First-principles data

Formula	Space group	Case	Theory	Remark	Result	measured
Ga₃PtY₂	Cm	-	r²SCAN	-	shear modulus 53 GPa; Young's modulus 134 GPa	-
ScGaN2	Pna21	(110) surface	r²SCAN	-	surface energy γ 1.66 J/m2	-
Zn₉Ni₄Y₁₁	Cmmm	-	r²SCAN	-	volume per atom 20.9 A^3/atom	-
Tl2HgSnTe4	I-42m	-	r2SCANh	-	calculated energy gap 0.89 eV	-
Sc₃CO₂	Immm	-	r²SCAN	-	total magnetic moment per atom 0.00 Bohr magnetons per atom	-
Ba3(AsO4)2	R-3m	-	r²SCAN	-	volume per atom 15.8 A^3/atom	volume = 15.63 Å³/atom (diffraction)
VNa₂O₃	C2/m	-	r²SCAN	-	heat of formation -2.29 eV atom⁻¹	-
AlFe₂Tb	P-3m1	-	r²SCAN	4f moments left out	largest atom-resolved magnetic moment 2.69 μB; magnetization 0.75 T; absolute DOS spin polarization at EF 28 %; ferromagnetic stabilization energy relative to the lowest competing magnetic order 11 meV per magnetic atom	-